Sn2Cr (P6222), (0001) plane strained biaxially by +1.5% by PBEsol -> cell volume per atom 20.0 Å^3/atom; vs experiment: unstrained Sn2Cr (Fddd): volume = 19.60 Å³/atom (diffraction)
ordered AlP0.2As0.6Sb0.2 (Imm2), Imm2-ordered, unlike-pair fraction 40% by PBEsol -> cell volume per atom 23.5 Å^3/atom